First-principles data

## La2BiI5 [C2/m]
r²SCAN+D4 results
magnetization M: 0.00 μB per atom

## Ga2SO2F4(SO4)2 [Cm]
r²SCAN+rVV10 results
magnetization M: 0.00 μB per atom

## Mn3PtO6 [Cmmm]
r²SCAN+U results
E_f: -1.66 eV atom⁻¹

## Rb2Mn7Se8 [C2]
r²SCAN+rVV10 results
E_f: -1.03 eV atom⁻¹

## Zr2Pt2InBi [I-42d]
PBE results
E_f: -0.83 eV atom⁻¹

## LiSbSe2 [R-3m]
r²SCAN+rVV10 results
mean atomic volume: 22.8 A^3/atom

## antiperovskite Fe3PtN
r²SCAN+rVV10, Reuss's bound at 300 K results
r2SCAN-calculated K_Reuss at room temperature: 211.1 GPa

## BiF5 [I4/m]
r²SCAN+rVV10 results
mean atomic volume: 14.1 A^3/atom
lab value: volume 15.26 Å³/atom (diffraction)

## PaF5 [I422]
r²SCAN+rVV10 results
calculated band gap volume deformation potential: -4.86 eV
pressure coefficient of the energy gap (dE_g/dp): 30.0 meV per GPa
calculated volume deformation potential of the minimum direct band gap: -5.04 eV

## TlNO3 [Pmmn]
HSE06 results
calculated energy gap: 4.11 eV

## vacancy-ordered double perovskite K2TiCl6 [Fm-3m]
HSE06 results
calculated energy gap: 3.43 eV

## W2RuRhB2 [Amm2]
r2SCAN results
mean atomic volume: 11.6 A^3/atom

## Y2HfO5 [C2/c]
HSE06 results
calculated energy gap: 6.25 eV

## AcPt3B [P4mm]
PBE results
mass density: 15.40 g/cm³
decomposition energy (negative if stable): -10 meV/atom
cohesive energy of the solid: 6.13 eV atom⁻¹
N(E_F): 0.12 per eV per atom

## Sc3Co4Al [I4/mmm]
r2SCAN results
E_f: -0.33 eV atom⁻¹

## K2FeO3 [P21/c]
r2SCAN results
mean atomic volume: 15.2 A^3/atom